[PBEsol] AgAuGeMgS₄ [I4̄] (remark: doubtful: the cell and its end members may not have kept one structure): energy of mixing from MgAg2GeS4 and MgAu2GeS4 in the I-4 structure = -0.073 meV/atom
[LC-ωPBE] pirquitasite (silver zinc tin sulfide) [I4̄], at 4 GPa: calculated band gap = 6.82 eV
[PBEsol] Br₃Fr₄I [Cmmm]: volume = 51.7 Å³ per atom
[BEEF-vdW] FeNdSi₃ [Fmm2]: net moment = 0.64 μB per atom
[r2SCAN] Co₅Ti [Cmmm], on the lattice of TiIr5 (remark: doubtful): net moment = 1.29 μB per atom
[HSE06+D3(BJ)] vanadium disulfide [P6₃/mmc], on the lattice of NbS2 (remark: without LO-TO splitting): top optical phonon = 441 cm⁻¹ [measured: unstrained VS2 (P-3m1): highest zone-centre phonon 390 cm⁻¹ (powder, 5 K, far-infrared absorption in a CsI pellet)]
[r2SCAN] GaRuZn [Cmcm]: energy of formation = -0.18 eV per atom
[DD-r2SCANH+SOC] BaLuO6I [P312], +2% biaxial strain in the (0001) plane: calculated band gap = 5.76 eV
[PBEsol] CdHgZn2Se4 [Cm]: volume = 25.3 Å³ per atom
[rVV10] Sc₄Se₇Sn [P3̄m1]: volume = 25.4 Å³ per atom
[LDA] Cd₄SSe₃ [Pm], -0.8% biaxial strain in the (001) plane: energy relative to the unstrained cell = 0.952 meV/atom, mean in-plane stress, positive in tension = -0.614 GPa
[SOGGA] BaPd2Ag4 [I4/mmm]: density of states within about 0.2 eV of the Fermi level = 0.343 states/eV per atom, shear modulus (Hill average) = 31.62 GPa, Young's modulus (Hill average) = 85.79 GPa, elastic constant C11 = 129.2 GPa, elastic constant C12 = 106.5 GPa, elastic constant C13 = 61.85 GPa
[PBEsol] AlAu₃ [P4/mmm] (remark: doubtful): mean Fermi velocity = 10.50 10⁵ m/s
[PBEsol] CMgNiRh₂ [P4/mmm] (remark: without LO-TO splitting): top optical phonon = 563 cm⁻¹
[PBEsol] Be₄SeTe₃ [Amm2], +1% biaxial strain in the (010) plane: energy relative to the unstrained cell = 1.350 meV/atom, mean in-plane stress, positive in tension = 0.987 GPa
[r2SCAN] Ag₂BaCaCd₂ [P3̄m1] (remark: doubtful): Drude plasma energy (along c) = 2.818 eV
[r2SCAN+D3(BJ)-ATM] chalcopyrite CuGaS2 [I-42d]: energy of formation = -0.77 eV per atom
[r2SCAN] Cd₃Hg₂MgSe₂Te₄ [P1]: energy of formation = -0.58 eV per atom
[evGW0@PBEsol] Be4HgS5 [R3m]: calculated smallest direct gap = 2.150 eV
[PET-OMat-S (machine-learned potential)] Br₂CaClK [Cmcm]: volume = 32.0 Å³ per atom
[HSEsol+SOC] InAl4BP6 [P3m1]: calculated band gap = 0.97 eV
[M06-SX] calcium hexafluorotitanate [Fm3̄m]: calculated smallest direct gap = 7.904 eV
[vdW-DF3-opt2] Nb₂PdTi₃ [P4/mmm]: density of states within about 0.4 eV of the Fermi level = 1.260 states/eV per atom
[PET-OMAD-S (machine-learned potential)] NiAl [C2/m]: bulk modulus = 153 GPa [measured: NiAl (Pm-3m): bulk modulus 166 GPa]